PBEsol+DMFT run on monoclinic niobium diphosphide (C2/m), +3.6% uniaxial strain parallel to [010] finished: theoretical electronic band gap = 0.00 eV
M05-2X run on Al4NAs2Sb (I-4) finished: theoretical electronic band gap = 2.83 eV
DFT-HSE06 run on monoclinic BiSb3SeTe5 (Cm) finished: theoretical electronic band gap = 0.40 eV
DFT-HSE06 run on tetragonal NaGaSiO4 (I-4) finished: theoretical electronic band gap = 5.95 eV
DFT-HSE06 run on Ga2Te3 (R-3m), on the lattice of In2Te3 finished: theoretical electronic band gap = 0.00 eV; vs lab value: unstrained Ga2Te3 (defect zincblende, F-43m): band gap 1.35 eV
DFT-HSE06 run on cubic cesium calcium iridium hydride (CsCaIrH6) (F-43m) finished: theoretical electronic band gap = 4.15 eV
DFT-HSE06 run on tetragonal gallium tin telluride (Ga2SnTe) (I-42d) finished: theoretical electronic band gap = 0.55 eV
DFT-HSE06 run on hexagonal YAu2Al3 intermetallic (P6/mmm) finished: theoretical electronic band gap = 0.00 eV
DFT-HSE06 run on hexagonal diamond Si (P63/mmc), +3% biaxial strain in the (10-10) plane finished: theoretical electronic band gap = 0.67 eV; vs lab value: unstrained Si (4-layer polytype, P63/mmc): band gap 1.2 eV (optical transmission)
AM05 run on tetragonal ordered Mg0.25Cd0.75S (I-42m) finished: theoretical electronic band gap = 1.76 eV
DFT-r2SCAN run on rhombohedral ordered Mg0.4Cd0.6S0.2Se0.8 (R3m), (0001) biaxial strain, ε = +1.5% finished: theoretical electronic band gap = 1.61 eV
RS-DDH run on SnSiO4 (Cmmm), +2% uniaxial strain along [001], other dimensions held finished: theoretical electronic band gap = 4.46 eV
DFT-PBEsol run on cubic lanthanum oxide (La4O) (Pm-3m), (110) biaxial strain, ε = -2.4% finished: theoretical electronic band gap = 0.00 eV
DD-RSH-CAM run on monoclinic ordered CuZn0.5Cd0.5VO4 (C2/m), (001) biaxial strain, ε = +3% finished: theoretical electronic band gap = 3.80 eV
DFT-r2SCAN run on trigonal tungsten vanadium nitride (WV3N4) (P3m1) finished: theoretical electronic band gap = 0.00 eV
DD-RSH-CAM run on K2Na2MgZn3P4 (Fmm2) finished: theoretical electronic band gap = 1.80 eV